{"formula": "cubic Cs2AgInCl6", "case": "biaxially strained by +1.5% in the (001) plane", "xc": "PBEsol", "volume [Å³ per atom]": 28.5, "measured": "unstrained Cs2AgInCl6 (Fm-3m): volume 28.68 Å³/atom (213 K, diffraction)"}
{"formula": "27R-SiC", "case": "+1.5% strain applied along the [0001] axis", "xc": "MACE-MPA-0 (machine-learned potential)", "energy relative to the unstrained cell [meV/atom]": 3.825, "uniaxial stress, positive in tension [GPa]": 7.638}
{"formula": "Li2O", "sg": "Pn-3m", "xc": "LDA (VWN)", "calculated band gap [eV]": 2.84, "measured": "Li2O (Fm-3m): band gap 8.0 eV"}
{"formula": "tetragonal PbTiO3", "sg": "P4mm", "xc": "PBE0", "calculated smallest direct gap [eV]": 4.274}
{"formula": "NaMg4VO7", "sg": "P63mc", "xc": "PBE+U", "volume [Å³ per atom]": 12.2}
{"formula": "TaW2O8", "sg": "Amm2", "case": "+0.8% uniaxial strain along [010]", "xc": "PBEsol", "lattice constant a [Å]": 3.804, "lattice constant b [Å]": 6.599, "lattice constant c [Å]": 10.23, "density [g/cm³]": 8.748, "mean distance to the nearest neighbour [Å]": 1.912, "shortest distance from O to its first shell of neighbours [Å]": 1.889}
{"formula": "rutile WO2", "xc": "r²SCAN", "remark": "without LO-TO splitting", "top optical phonon [cm⁻¹]": 727}
{"formula": "Li2SnN2", "sg": "P-3m1", "case": "+1% uniaxial strain along [0001]", "xc": "PET-OMat-S (machine-learned potential)", "energy relative to the unstrained cell [meV/atom]": 0.475, "uniaxial stress, positive in tension [GPa]": 1.492}